1. SnGe₂Si₂ (R3m): vdW-DF3-opt1 theoretical bandgap energy 0.0 eV
2. intermetallic ZrRuAg₂ (I4/mmm): DFT-LDA (remark: without LO-TO splitting) highest optical phonon frequency at Γ 227 cm-1
3. niobium carbide Nb₃C₂ (R-3c): r2SCAN meta-GGA volume 13 Å3/atom
4. RbCaH₂F (P4/mmm), -0.8% [100] uniaxial strain: DFT (PBEsol) (remark: without LO-TO splitting) highest optical phonon frequency at Γ 1173 cm-1
5. In₃AlAs₃Sb (Pmm2), at 1.5 GPa: mBJ theoretical lowest direct bandgap 0.680 eV
6. rutile vanadium dioxide (P4₂/mnm), +1.5% (110) biaxial strain, out-of-plane dimension fixed: SevenNet-0 (machine-learned potential) (remark: without LO-TO splitting) highest optical phonon frequency at Γ 557 cm-1 [lab value: unstrained VO2 (low-temperature phase, P21/c): highest zone-centre phonon = 710 cm⁻¹ (infrared-active, E perpendicular to a_m, infrared spectroscopy)]
7. cesium sodium hafnium telluride Cs₂Na₂HfTe₄ (C222): DFT (PBEsol) (remark: without LO-TO splitting) highest optical phonon frequency at Γ 217 cm-1
8. Cs2MgPbTe4 (I-42m): DFT (PBEsol) E_f -0.7 eV per atom
9. scandium hafnium nitride ScHfN (P-6m2): r²SCAN+D3(BJ)-ATM theoretical bandgap energy 0.0 eV
10. CuAl₂PS₂ (I-4m2): r2SCAN meta-GGA theoretical bandgap energy 1.5 eV
11. intermetallic InZn₂Sn (Fm-3m): HSE06 hybrid DFT density of states N(E) averaged over approximately E_F ± 0.2 eV 0.438 states/eV per atom, elastic tensor component C11 47.30 GPa, elastic tensor component C12 50.77 GPa, elastic tensor component C44 2.07 GPa
12. zinc iridium telluride ZnIr₂Te₄ (Fd-3m): PET-OMAD-S (machine-learned potential) (remark: without LO-TO splitting) highest optical phonon frequency at Γ 203 cm-1
13. 2H-molybdenum ditelluride (P6₃/mmc), +0.5% [11-20] uniaxial strain: r²SCAN+rVV10 volume 26 Å3/atom [lab value: unstrained MoTe2 (P63/mmc): volume = 24.96 Å³/atom (diffraction)]
14. Sr₂MnO₂Cl₂ (I4/mmm): r2SCAN meta-GGA softest optical mode frequency at q = 0 (negative if unstable) 88.32 cm-1
15. intermetallic Lu₂Ga (I4/mmm): DFT (PBEsol) (remark: without LO-TO splitting) highest optical phonon frequency at Γ 151 cm-1
16. intermetallic CaAuAg (Imm2): DFT (PBEsol) theoretical bandgap energy 0.0 eV